Be4KAs3 (P4/mmm)
functional: CHGNet 0.3.0 (machine-learned potential)
volume: 17.2 Å³/atom

Ga2MgSiAs4 (Fmm2)
functional: DFT-HSE06
volume: 23.1 Å³/atom

NbInO4 (P2/c), +0.5% [010] uniaxial strain
functional: DFT-PBEsol
volume: 12.1 Å³/atom
lab value: unstrained NbInO4 (P2/c): volume 11.96 Å³/atom (diffraction)

SnSc3N2 (P63/mmc)
functional: DFT-r2SCAN
volume: 15.0 Å³/atom

C6H9FO4 (P212121), under 6 GPa pressure
functional: rVV10
volume: 7.1 Å³/atom
lab value: C6H9FO4 (P212121) at ambient pressure: volume 8.98 Å³/atom (150 K, diffraction)

1T-TaS2
functional: r2SCAN+D3(BJ)
volume: 19.3 Å³/atom
lab value: TaS2 (Fmm2): volume 35.06 Å³/atom (diffraction)

Ru2CoSb (Fm-3m)
functional: r2SCAN-L
volume: 14.6 Å³/atom

InCu2Ca (R-3m)
functional: OFR2
volume: 20.6 Å³/atom

Co4NbLu (F-43m)
functional: DFT-r2SCAN
volume: 13.1 Å³/atom

InAu3Sb2 (Cmcm)
functional: SCAN
volume: 22.6 Å³/atom

PbLi2PH (Cmcm)
functional: SevenNet-0 (machine-learned potential)
remark: doubtful: it relaxed to a cell whose proportions differ from the given one's by over 8%
volume: 16.2 Å³/atom

Sn5Ge3O8 (P4mm), ε_biax = +1.5% in the (001) plane
functional: r2SCAN+rVV10
volume: 16.1 Å³/atom